{"compound": "CsVS3", "space_group": "P-1", "system": "(100) surface, 10.3 Å film", "method": "DFT (PBEsol)", "theoretical band gap E_g [eV]": 0.17}
{"compound": "ZrIrGe", "space_group": "Pnma, No. 62", "method": "mBEEF", "theoretical band gap E_g [eV]": 0.00, "observed": "band gap = 0 eV (a metal, no gap)"}
{"compound": "NbIr7", "space_group": "Fm-3m, No. 225", "system": "Ru_Ir defect (next to 12 Ir), 1 in 28", "method": "DFT (r2SCAN)", "electronic DOS in a window of about ±0.4 eV centered on the Fermi energy [states/eV per atom]": 0.704}
{"compound": "TiCr3Te8", "space_group": "R-3m, No. 166", "system": "2D slab, 1 layer", "method": "rev-vdW-DF2", "work function φ [eV]": 5.20}
{"compound": "Pt3Ag7(110)", "space_group": "Pmm2, No. 25", "system": "6.9 Å film", "method": "DFT (PBEsol)", "theoretical band gap E_g [eV]": 0.00}
{"compound": "CuGeO3", "space_group": "C2/m", "system": "sheet, 2 layers", "method": "r2SCAN+D3(BJ)", "remark": "not the ground state", "cleavage energy [J m-2]": 0.48}
{"compound": "KAgF6(11-20)", "space_group": "R-3m, No. 166", "system": "7.7 Å film", "method": "HSEsol", "theoretical band gap E_g [eV]": 3.73}
{"compound": "CrMo2CN2", "space_group": "P-6m2", "system": "S substituting for N, 1 in 8", "method": "DFT (r2SCAN)", "remark": "doubtful: the cells may be in different spin or electronic states, so their differences needn't come from the stated change", "substitution energy [eV]": 0.44}